Computed values

Compound; Symmetry; System; Functional; Remark; Result; observed
orthorhombic ZnGeN2(100) surface; -; 11.0 Å film; PBE+D3(BJ); doubtful: it includes the strain energy of another functional's geometry; surface energy per unit area 1.90 J m⁻²; -
BiSb3Te6; P1; neutral Sb-on-Te antisite (site 4 of 6), 30-atom cell, from the pure elements; MACE-MPA-0+D3(BJ) (machine-learned potential); -; formation enthalpy 0.51 eV; -
AlCo; C2/m; neutral Co-on-Al antisite defect (CoAl), 36-atom cell, Al-rich; PBEsol; -; formation enthalpy 2.10 eV; -
Ga2AlIn3N6(10-10) surface; P31m; 10.1 Å film; HSE06@PBE; -; theoretical direct band gap 1.717 eV; -
Ge4Se3S; -; sheet; r2SCAN; doubtful: it includes the strain energy of another functional's geometry; mixing energy relative to isostructural GeSe and GeS sheets 2.281 meV/atom; -
Ti2Ga; P63/mmc; Zn substituting for Ga, 1 in 12; PBE; -; "length of lattice vector a 4.526 Å; cell length c 5.469 Å; average distance from the impurity site to the 11 nearest atoms 2.822 Å; relative change in mean atomic volume -0.004 %"; -
TiS2; P42/mnm; -; PBEsol; -; volume per atom 18.9 Å3/atom; TiS2 (C2/m): volume 39.12 Å³/atom (diffraction)
AlInN2; Cm; neutral native In interstitial (In_i), 36-atom cell; PBE; doubtful; "total spin moment per cell 0.411 Bohr magnetons; largest single-site spin moment (m_max) 0.035 Bohr magnetons"; -